Simulation summary

Crystal  Symmetry  Case  Method  Result  lab value
La5SnSe4  I4/m  element: Sn  r²SCAN+rVV10  binding energy of the most weakly bound Sn atom 2.60 eV; partial atomic volume of the most easily extracted tin atom 21.3 Å³; change in total magnetization of the cell upon extraction of one tin atom 0.00 μB  -
ZnMgSi$_{2}$As$_{4}$  I-4  Sb on the Si site  r²SCAN, against HSE06's band edges  donor ionization energy 0.54 eV; acceptor transition level relative to the valence band maximum 1.71 eV; ionization energy of the deepest defect level, measured from the nearer band edge 0.54 eV  -
AlTiHf  P6$_{3}$/mmc  -  r2SCAN  modulus of rigidity (G) 78 GPa; E-modulus 191 GPa  -
Th$_{7}$Te$_{12}$  P-6  -  r²SCAN+rVV10  mass density 8.86 g/cm^3; energy relative to the most stable decomposition products -44 meV/atom; cohesive energy of the solid 5.38 eV/atom; density of states at the Fermi level 0.28 per eV per atom  -
Cd$_{3}$BiO$_{6}$  R-3  -  r2SCAN  E$_{form}$ -1.02 eV/atom  -
SnZrTe$_{4}$  Cmc2$_{1}$  -  r²SCAN+rVV10  E$_{form}$ -0.64 eV/atom  -
In$_{2}$MnHg$_{4}$Te$_{8}$  I-4m2  -  r²SCAN+rVV10  modulus of rigidity (G) 13 GPa; E-modulus 36 GPa  -
Cu$_{3}$Zr$_{3}$O  Fd-3m  -  r2SCAN  modulus of rigidity (G) 68 GPa; E-modulus 178 GPa  -
W2C  P-31m  -  r2SCAN  net magnetization 0.00 Bohr magnetons per atom  -
CoCuS$_{2}$  R3m  -  r²SCAN+rVV10  mean atomic volume 14.5 Å3/atom  -
SnLa$_{3}$O  Pm-3m  -  r²SCAN+rVV10  mean atomic volume 25.5 Å3/atom  -
Sc4BiS2  Pnma  -  LDA  compression modulus 96 GPa  -
(001)-oriented alpha-PbO surface  P4/nmm  -  r²SCAN+rVV10  surface formation energy 0.20 J m⁻²  -
MoNi3  Pmmn  -  r2SCAN  E$_{form}$ -0.06 eV/atom  -
HfBa$_{2}$S$_{4}$  I4/mmm  -  r²SCANh  E$_{form}$ -2.28 eV/atom  -
(11-22)-oriented Ti$_{4}$Sc$_{2}$O$_{9}$ surface  P-3c1  -  r2SCAN  surface formation energy 1.37 J m⁻²  -
GaMg$_{2}$Li  Fm-3m  -  r2SCAN  mass density 2.87 g/cm^3; energy relative to the most stable decomposition products 3 meV/atom; cohesive energy of the solid 2.16 eV/atom; density of states at the Fermi level 0.22 per eV per atom  -
WCu$_{2}$O$_{4}$  P-1  -  HSE06  computed energy gap 2.64 eV  WCu2O4 (P1): band gap = 1.97 eV (powder, diffuse reflectance)
Lu$_{5}$Ge$_{3}$  P6$_{3}$/mcm  -  r2SCAN  modulus of rigidity (G) 65 GPa; E-modulus 154 GPa  -
chalcopyrite AlCuSe$_{2}$  -  -  r²SCAN+rVV10  mean atomic volume 21.4 Å3/atom  volume = 21.54 Å³/atom (diffraction)
Tl$_{2}$Ba$_{5}$I$_{2}$  Cmce  -  HSE06 with spin-orbit coupling  offset of the lowest direct bandgap above the fundamental bandgap (HSE06 hybrid functional with spin–orbit interaction) 0.10 eV; SOC-induced band gap narrowing (HSE06) 0.07 eV  -
(001)-oriented Zn$_{5}$Rh$_{6}$Mn surface  Cmmm  -  r2SCAN  surface formation energy 2.12 J m⁻²  -
(01-11)-oriented In$_{2}$NbTi$_{3}$N$_{2}$ surface  P3m1  -  r2SCAN  surface formation energy 1.62 J m⁻²  -
(101)-oriented BiIn$_{2}$P surface  I-42d  -  r2SCAN  surface formation energy 0.56 J m⁻²  -